First-principles data

Formula & Symmetry & System & Theory & Remark & Result & measured \\
\hline
Cs2LiSbCl6 & Fm-3m, cubic & - & r2SCAN & - & heat of formation -1.8 eV atom⁻¹ & - \\
GaPSe2S2 & P222, orthorhombic & - & G0W0@r²SCAN, before the exciton & - & calculated G0W0 band gap without excitonic effects 2.98 eV & - \\
Dy2FeSi2 & C2/m, monoclinic & - & r2SCAN & 4f moments left out & magnetic moment per atom 0.0 Bohr magnetons per atom & - \\
chalcopyrite CdGeAs2 & I-42d, tetragonal & (110) face & r²SCAN+rVV10 & - & surface energy γ 0.7 J m-2 & - \\
BaPbMnS4 & Fdd2, orthorhombic & - & r²SCAN+rVV10 & - & D_calc 4.55 g/cm^3; decomposition energy ΔEd (compound minus competing phases) 161 meV atom⁻¹; atomization energy per atom 4.13 eV atom⁻¹ & - \\
Pt5Cu4 & I4/mmm, tetragonal & - & r2SCAN & - & D_calc 16.44 g/cm^3; decomposition energy ΔEd (compound minus competing phases) 56 meV atom⁻¹; atomization energy per atom 5.01 eV atom⁻¹; DOS(EF) 0.55 per eV per atom & - \\
vacancy-ordered double perovskite Rb2TeCl6 & Fm-3m, cubic & - & HSE06 & - & calculated minimum direct band gap 3.45 eV & - \\
Li5AlH8 & Cmmm, orthorhombic & - & r2SCAN & - & volume 9 Å^3/atom & - \\
In2V2O7 & Fd-3m, cubic & - & r²SCAN+U & - & maximum on-site magnetic moment 0.82 μB; net magnetization 0.20 T; E(lowest non-FM order) − E(FM) 3 meV per magnetic atom & - \\
Cs2MoI6 & Fm-3m, cubic & - & r²SCAN+rVV10 & - & D_calc 5.03 g/cm^3; decomposition energy ΔEd (compound minus competing phases) 8 meV atom⁻¹; atomization energy per atom 2.78 eV atom⁻¹; DOS(EF) 0.73 per eV per atom & - \\
CaY2BeO5 & Pna2_1, orthorhombic & (011) face & r2SCAN & - & surface energy γ 1.5 J m-2 & - \\
Ag2MgGeS4 & P-42m, tetragonal & - & HSE06 & - & calculated minimum direct band gap 1.81 eV; calculated band gap with SOC 1.66 eV & - \\
Fe3Ir2 & C2/m, monoclinic & - & r2SCAN & - & shear modulus G 105 GPa; tensile modulus 273 GPa & - \\
Cu2CdSnTeSe3 & Cm & - & HSEsol & - & calculated minimum direct band gap 0.62 eV; calculated band gap with SOC 0.52 eV; D_calc 5.95 g/cm^3; decomposition energy ΔEd (compound minus competing phases) 10 meV atom⁻¹ & - \\
Sc2Ni2Pb & Cmmm, orthorhombic & - & r2SCAN & - & shear modulus G 30 GPa; tensile modulus 80 GPa & - \\
ErCoB & Pnma & (103) surface, no spin & r2SCAN & - & surface energy γ 1.6 J m-2 & - \\
Sr5Sb2O2 & Ima2 & - & r²SCAN0 & - & calculated energy gap 2.8 eV & - \\
ScGeTe4 & C2/m, monoclinic & - & r²SCAN0 & - & heat of formation -0.6 eV atom⁻¹ & - \\
PdZrF6 & Fm-3m & (01-12) surface & r2SCAN & - & IP 8.2 eV & - \\
PbCrO(BO3) & Pnma, orthorhombic & - & r²SCAN+U & - & volume 12 Å^3/atom & volume 12.00 Å³/atom (diffraction) \\
Na2MgMnO4 & P2/m, monoclinic & - & r²SCAN+U & - & magnetic moment per atom 0.0 Bohr magnetons per atom & - \\
Li9V5Si2O16 & P-1, triclinic & - & r²SCAN+U & - & bulk modulus B 129 GPa & - \\
MnFe4 & Fmmm, orthorhombic & (010) face & r2SCAN & - & surface energy γ 2.1 J m-2 & - \\
Ca4Se3Cl2 & R-3m & - & r²SCAN+rVV10 & - & D_calc 3.30 g/cm^3; decomposition energy ΔEd (compound minus competing phases) 11 meV atom⁻¹; atomization energy per atom 4.66 eV atom⁻¹ & - \\
MgBe2Te3 & Cc, monoclinic & (33-1) face & r2SCAN & - & surface energy γ 0.4 J m-2 & - \\
CaH2 & P42/mnm & no spin & r2SCAN & - & heat of formation -0.5 eV atom⁻¹ & CaH2 (orthorhombic, C29 type, Pnma): formation enthalpy -45.1 kcal/mol, or -0.652 eV/atom \\
Sr2V3O9 & Cc & - & r²SCAN+U & - & maximum on-site magnetic moment 0.71 μB; net magnetization 0.00 T; E(lowest non-FM order) − E(FM) -4 meV per magnetic atom & - \\
C6H14N4 & C2/c & - & r²SCAN+rVV10 & - & magnetic moment per atom 0.0 Bohr magnetons per atom & - \\
antiperovskite Ca3SnO & Pm-3m, cubic & - & r²SCAN+rVV10 & - & volume 22 Å^3/atom & volume 22.59 Å³/atom (diffraction) \\
CdSnSb2 & I-42d, tetragonal & (211) face & r²SCAN+rVV10 & - & surface energy γ 0.6 J m-2 & - \\
V4SiTe4S4 & F-43m, cubic & - & r2SCAN & - & volume 24 Å^3/atom & - \\
wurtz-stannite Li2CdGeS4 & - & - & HSE06 & - & calculated minimum direct band gap 3.50 eV & band gap 3.05 eV (powder, diffuse reflectance) \\